Computed values

Cu2GeO2 (space group C2/c) by r2SCAN -> density ρ 6.038 g cm⁻³, average nearest-neighbor distance ⟨dNN⟩ 1.880 Å, lattice parameter a 7.616 Å, lattice parameter b 7.987 Å, lattice constant c 5.467 Å, angle between the a and c axes of the conventional cell 130.0 deg
HgPbS (space group P3m1) by PBEsol -> density ρ 9.111 g cm⁻³, average nearest-neighbor distance ⟨dNN⟩ 2.864 Å, lattice parameter a 4.171 Å, lattice constant c 5.320 Å, average nearest-neighbor distance at the 6-coordinate Pb site 3.000 Å
RbCd3ZnPAs2 (space group Pmm2) by r2SCAN -> density ρ 5.462 g cm⁻³, average nearest-neighbor distance ⟨dNN⟩ 2.779 Å, lattice parameter a 4.340 Å, lattice parameter b 4.451 Å, lattice constant c 10.53 Å, average nearest-neighbor distance at the 4-coordinate Cd site 2.722 Å
SrPbV2O8 (space group P-3) by r2SCAN -> density ρ 4.618 g cm⁻³, average nearest-neighbor distance ⟨dNN⟩ 1.811 Å, lattice parameter a 5.545 Å, lattice constant c 7.086 Å, average nearest-neighbor distance at the 6-coordinate Pb site 2.137 Å
ZrSn2Se4Te2 (space group P3m1) by r2SCAN+D3(BJ) -> density ρ 5.944 g cm⁻³, average nearest-neighbor distance ⟨dNN⟩ 2.760 Å, lattice parameter a 3.887 Å, lattice constant c 19.21 Å, average nearest-neighbor distance at the 6-coordinate Sn site 2.773 Å
MgSnCu3Ag (space group R3m) by r2SCAN -> density ρ 7.861 g cm⁻³, average nearest-neighbor distance ⟨dNN⟩ 2.655 Å, lattice parameter a 5.011 Å, lattice constant c 12.87 Å, average nearest-neighbor distance at the 16-coordinate Sn site 3.021 Å
BaCaCu4Si4 (space group Cmmm) by r2SCAN -> density ρ 5.163 g cm⁻³, average nearest-neighbor distance ⟨dNN⟩ 2.578 Å, lattice parameter a 5.909 Å, lattice parameter b 9.911 Å, lattice constant c 5.974 Å, average nearest-neighbor distance at the 4-coordinate Cu site 2.438 Å
Zr3N2S (space group P63/mmc) by r2SCAN -> density ρ 6.681 g cm⁻³, average nearest-neighbor distance ⟨dNN⟩ 2.355 Å, lattice parameter a 3.291 Å, lattice constant c 17.69 Å, average nearest-neighbor distance at the 6-coordinate N site 2.303 Å
Ag10SiGe (space group Imm2) by PBEsol -> density ρ 9.915 g cm⁻³, average nearest-neighbor distance ⟨dNN⟩ 2.814 Å, lattice parameter a 8.557 Å, lattice parameter b 9.268 Å, lattice constant c 4.981 Å, average distance between Si and its 12 nearest neighbours 2.833 Å
TaV2Mo5 (space group I4/mmm) by r2SCAN -> density ρ 10.38 g cm⁻³, average nearest-neighbor distance ⟨dNN⟩ 2.686 Å, lattice parameter a 4.422 Å, lattice constant c 12.47 Å, average nearest-neighbor distance at the 8-coordinate V site 2.679 Å
Au6Pd (space group P4/mmm) by r2SCAN -> density ρ 16.56 g cm⁻³, average nearest-neighbor distance ⟨dNN⟩ 2.805 Å, lattice parameter a 4.004 Å, lattice constant c 8.057 Å, average nearest-neighbor distance at the 12-coordinate Pd site 2.868 Å
Nb3VPt6Zn2 (space group I4mm) by r2SCAN -> density ρ 14.90 g cm⁻³, average nearest-neighbor distance ⟨dNN⟩ 2.734 Å, lattice parameter a 3.962 Å, lattice constant c 23.17 Å, average distance between V and its 12 nearest neighbours 2.784 Å, average distance between Nb and its 12 nearest neighbours 2.811 Å
WNb2C2Si (space group P6_3/mmc) by PBEsol -> density ρ 9.363 g cm⁻³, average nearest-neighbor distance ⟨dNN⟩ 2.260 Å, lattice parameter a 3.109 Å, lattice constant c 17.87 Å, average nearest-neighbor distance at the 3-coordinate Nb site 2.172 Å
Ta5NbS6 (space group P-31m) by r2SCAN -> density ρ 10.74 g cm⁻³, average nearest-neighbor distance ⟨dNN⟩ 2.512 Å, lattice parameter a 5.640 Å, lattice constant c 6.681 Å, average distance between Nb and its 6 nearest neighbours 2.524 Å, average distance between Ta and its 6 nearest neighbours 2.513 Å
BaAu (space group R-3m) by r2SCAN -> density ρ 6.681 g cm⁻³, average nearest-neighbor distance ⟨dNN⟩ 3.116 Å, lattice parameter a 4.877 Å, lattice constant c 24.21 Å, average nearest-neighbor distance at the 3-coordinate Au site 2.816 Å
B2 RhAl, +1% strain applied along the [110] axis by r2SCAN -> density ρ 8.130 g cm⁻³, average nearest-neighbor distance ⟨dNN⟩ 2.572 Å, minimum first-shell distance around Rh 2.572 Å, longest Rh bond length in the first coordination shell 2.593 Å, ⟨ε⊥⟩ -0.260 % [lab value: unstrained RhAl (Pm-3m): density = 8.1 g/cm³ (X-ray)]
MgNb2O5 (space group Cmcm) by r2SCAN -> density ρ 4.269 g cm⁻³, average nearest-neighbor distance ⟨dNN⟩ 1.907 Å, lattice parameter a 3.928 Å, lattice parameter b 10.14 Å, lattice constant c 11.33 Å, average distance from the Nb site to its first coordination shell 1.754 Å
Ca9Te2Se (space group C2/m) by r2SCAN -> density ρ 2.474 g cm⁻³, average nearest-neighbor distance ⟨dNN⟩ 3.256 Å, lattice parameter a 7.231 Å, lattice parameter b 12.52 Å, lattice constant c 10.58 Å, angle between the a and c axes of the conventional cell 103.2 deg
LuGeNO2 (space group Imma) by HSE06 -> density ρ 9.302 g cm⁻³, average nearest-neighbor distance ⟨dNN⟩ 1.986 Å, lattice parameter a 5.260 Å, lattice parameter b 7.383 Å, lattice constant c 5.399 Å, average nearest-neighbor distance at the 11-coordinate Lu site 2.621 Å
Zr2Al3 (space group Fdd2) by r2SCAN -> density ρ 4.699 g cm⁻³, average nearest-neighbor distance ⟨dNN⟩ 2.734 Å, lattice parameter a 9.595 Å, lattice parameter b 13.95 Å, lattice constant c 5.565 Å, average nearest-neighbor distance at the 15-coordinate Zr site 3.202 Å [lab value: density = 4.7 g/cm³ (X-ray density), a = 9.601, b = 13.91, c = 5.578 Å (on the paper's own axes)]
Sc6Co3InGa2 (space group Cmmm) by PBEsol -> density ρ 5.681 g cm⁻³, average nearest-neighbor distance ⟨dNN⟩ 2.735 Å, lattice parameter a 4.473 Å, lattice parameter b 13.42 Å, lattice constant c 6.823 Å, average distance between In and its 12 nearest neighbours 3.027 Å
Ag4Sn2SeS3Te2 (space group P1) by r2SCAN -> density ρ 5.458 g cm⁻³, average nearest-neighbor distance ⟨dNN⟩ 2.521 Å, lattice parameter a 7.158 Å, lattice parameter b 7.291 Å, lattice constant c 7.307 Å, average distance between Se and its 4 nearest neighbours 2.634 Å
Na2Se (space group Fdd2) by r2SCAN -> density ρ 2.757 g cm⁻³, average nearest-neighbor distance ⟨dNN⟩ 2.845 Å, lattice parameter a 8.585 Å, lattice parameter b 15.54 Å, lattice constant c 4.512 Å, average nearest-neighbor distance at the 8-coordinate Na site 3.068 Å [lab value: Na2Se (fluorite, Fm-3m): density = 2.61 g/cm³ (X-ray)]
Nb3VSe10 (space group P1) by PBEsol -> density ρ 6.027 g cm⁻³, average nearest-neighbor distance ⟨dNN⟩ 2.434 Å, lattice parameter a 6.389 Å, lattice parameter b 6.498 Å, lattice constant c 8.277 Å, average distance between Nb and its 6 nearest neighbours 2.556 Å